AM05 run on CuAlSTe (Cc), +1% biaxial strain in the (001) plane finished: calculated minimum direct energy gap = 1.228 eV
HSE06 run on GaAl2N3 (C222) finished: calculated minimum direct energy gap = 4.612 eV; vs measured: GaAl2N3 (alloy, P63mc): band gap 4.87 eV (film, optical transmittance and reflectance)
rMS-RPBEl run on CaSO4 (anhydrous calcium sulfate) (Pmn21) finished: calculated minimum direct energy gap = 7.014 eV
PBEsol run on tetragonal hafnium(IV) oxide, (100) plane strained biaxially by -1.2% finished: calculated minimum direct energy gap = 4.602 eV; vs measured: unstrained HfO2 (monoclinic, P21/c): smallest direct gap 5.61 eV (powder, 300 K, diffuse reflectance)
r2SCAN run on half-Heusler TiPtGe, (110) plane strained biaxially by -3% finished: calculated minimum direct energy gap = 1.850 eV
GAM run on La2Zn2AsSbO2 (P4mm) finished: calculated minimum direct energy gap = 0.323 eV
HSE06 run on Ba2H3Br (P-3m1), +3% shear, axes [11-20] and [1-100] finished: calculated minimum direct energy gap = 3.426 eV
M05 run on YCuTe2 (P2/m) finished: calculated minimum direct energy gap = 1.950 eV
TASK run on Ba2MgO2I2 (I4/mmm) finished: calculated minimum direct energy gap = 5.267 eV
HSE06 run on Ge5SSeTe3 (Cm), (001) plane strained biaxially by -2% finished: calculated minimum direct energy gap = 0.964 eV, energy difference ΔE with respect to the unstrained lattice = 3.927 meV per atom, mean in-plane stress σ∥ (positive = tensile) = -1.263 GPa
r2SCAN run on Na3In2GaO6 (P-31m), -1% uniaxial strain along [0001] finished: calculated minimum direct energy gap = 2.997 eV
PBEsol run on PdPbF6 (R-3), (0001) plane strained biaxially by +2% finished: calculated minimum direct energy gap = 1.850 eV